Computed values

GaAlSb2 in P3m1 by DFT-PBEsol -> ΔE_f -0.10 eV atom⁻¹
tetragonal Al5P2As2Sb in No. 119 by DFT-PBE (remark: doubtful) -> directional harmonic mean hole mass ⟨1/m_h*⟩⁻¹ 0.420 m_e
CdInAlO4 in R3m by MACE-MPA-0+D3(BJ) (machine-learned potential) -> c44 24.22 GPa, Poisson's ratio (Voigt–Reuss–Hill average) 0.381, isotropic aggregate V_P 5.778 km s⁻¹, polycrystalline transverse sound velocity 2.533 km s⁻¹, θ_D from the mean sound velocity 367.6 K
orthorhombic HfPtSi2 in No. 26, (010)-plane biaxial strain: -1.2% by DFT-PBE -> D(E) averaged from about 0.2 eV below to about 0.2 eV above E_F 0.476 states/eV per atom, strain-induced change in total energy 2.501 meV per atom, mean biaxial stress (tension positive) -2.039 GPa
Sr2PbO4 in Pbam by MACE-MPA-0 (machine-learned potential) -> mean atomic volume 16.1 Å³/atom; vs observed: volume 15.47 Å³/atom (diffraction)
trigonal In5BN6 in No. 156 by SevenNet-0 (machine-learned potential) -> ΔE_f 0.15 eV atom⁻¹
rhombohedral Sb by DFT-PBE (remark: doubtful) -> D(E) averaged from about 0.4 eV below to about 0.4 eV above E_F 0.190 states/eV per atom
trigonal CsRbZrF6 in No. 164, 100% unlike-species pairs, P-3m1 ordering by DFT-PBEsol -> ΔE relative to the P3m1 configuration 0.102 meV per atom
cubic SnSi7 in No. 215, keeping the GeSi7 lattice by PET-OMat-S (machine-learned potential) -> Voigt–Reuss–Hill shear modulus 49.64 GPa, isotropic Young's modulus in the Voigt–Reuss–Hill (VRH) scheme 127.6 GPa, c11 146.9 GPa, c12 75.25 GPa, c44 61.76 GPa, Poisson's ratio (Voigt–Reuss–Hill average) 0.285
hexagonal B2NP in No. 187 by GFN1-xTB (tight binding) (remark: doubtful: it relaxed to a cell whose proportions differ from the given one's by over 8%) -> mean atomic volume 11.7 Å³/atom
Rb2Mg8YLuSb8 in C2/m, -2% biaxial strain in the (001) plane by r2SCAN0 -> calculated band gap 1.50 eV
SnGeSi2O8 in Immm, +4.5% shear strain between [001] and [100] by DFT-HSE06 -> calculated smallest valence-to-conduction band gap at the same k-point 4.394 eV
CdI2-type FeBr2 by r2SCAN+rVV10 -> mean atomic volume 24.5 Å³/atom; vs observed: volume 25.63 Å³/atom (293 K, diffraction)
SnGeO4 in Cmmm, +4.5% uniaxial strain along [100] by DFT (LDA) -> strain-induced change in total energy 22.48 meV per atom, σ (uniaxial, tension positive) 14.77 GPa
cubic TlHgCl3 in No. 221 by PET-MAD-S 1.6 (machine-learned potential) -> incompressibility 36 GPa
orthorhombic KBiTi2O6 in No. 38 by DFT-PBEsol (remark: doubtful: it includes the strain energy of another functional's geometry) -> ΔE_f -2.53 eV atom⁻¹
tetragonal Hg3Zn in No. 139 by PBE+D4 -> ΔE_f 0.10 eV atom⁻¹
orthorhombic CdMn2O4 in No. 70 by DFT-PBE (remark: doubtful) -> directional harmonic mean hole mass ⟨1/m_h*⟩⁻¹ 1.859 m_e
In2AlSb2As in P3m1, +2.4% biaxial strain in the (0001) plane by PBE0 -> calculated band gap 0.00 eV
CdI2-type HfTe2 by DFT-r2SCAN -> D(E) averaged from about 0.2 eV below to about 0.2 eV above E_F 0.156 states/eV per atom, average band velocity magnitude at E_F 3.664 10⁵ m/s
monoclinic TaNiGeSi in No. 6 by rSCAN (remark: doubtful: it includes the strain energy of another functional's geometry) -> ΔE_f -0.22 eV atom⁻¹
rhombohedral Sc3InN4 in No. 166 by SevenNet-l3i5 (machine-learned potential) -> mean atomic volume 11.9 Å³/atom
rhombohedral Ti2CuAl2 in No. 160 by EAM (force field) -> c44 23.53 GPa, Poisson's ratio (Voigt–Reuss–Hill average) 0.350, isotropic aggregate V_P 5.312 km s⁻¹, polycrystalline transverse sound velocity 2.553 km s⁻¹, θ_D from the mean sound velocity 336.4 K
rhombohedral Co5Pd in No. 155 by DFT-PBEsol -> ΔE_f 0.06 eV atom⁻¹